hexagonal I3Ru (space group P63/mcm), strained +4.5% in shear between [0001] and [1-100] | LDA | N(E) within ~0.2 eV of E_F 0.958 states/eV per atom | strain-induced change in total energy 1.229 meV/atom | shearing stress (τ) 0.336 GPa
rhombohedral CaF6Ni (space group R-3) | LDA (remark: doubtful) | hole effective mass m_h* harmonically averaged over directions 3.600 m0
monoclinic ordered Sc0.75Al0.25N (space group P2/m), -0.75% (100) biaxial strain | r²SCAN | V/N 10.6 Å³/atom
BaAg2AlSe4 (space group I-42m) | r²SCAN | heat of formation -1.01 eV atom⁻¹
cubic CaIn (space group Pm-3m) | PBEsol | N(E) within ~0.2 eV of E_F 0.484 states/eV per atom | Fermi-surface average of v_F 8.797 10⁵ m/s | polycrystalline shear modulus in the Voigt-Reuss-Hill approximation 20.93 GPa | polycrystalline Young's modulus (Hill) 53.07 GPa | elastic stiffness constant C11 48.32 GPa | elastic stiffness constant C12 32.98 GPa
Ti5Al2C2N (space group R-3m) | PET-OMat-S (machine-learned potential) (remark: without LO-TO splitting) | top zone-centre optical mode 667 1/cm
rhombohedral AsInSZn (space group R3m), same cell size and shape as CdInAsS | HSE06 | calculated E_gap 0.65 eV
triclinic Cd2CoC10N4O8H14Cl4 (space group P-1) | BEEF-vdW | V/N 13.1 Å³/atom
hexagonal Br3Np (space group P63/m), +1.6% (0001) biaxial strain | r2SCAN-L | V/N 30.7 Å³/atom [experiment: unstrained Br3Np (P63/m): volume = 29.73 Å³/atom (diffraction)]
tetragonal Ni8Zn (space group I4/mmm), uniaxially strained by +1% along [110] | SOGGA | calculated E_gap 0.00 eV
Sb3ScSe4Te2, two-dimensional crystal, uniaxial strain of +2% in the sheet plane, transverse to the shortest primitive vector | LDA (remark: doubtful) | E_vac − E_CBM 5.01 eV
Ba2Ir3Pt (space group C2/m) | r²SCAN | V/N 20.6 Å³/atom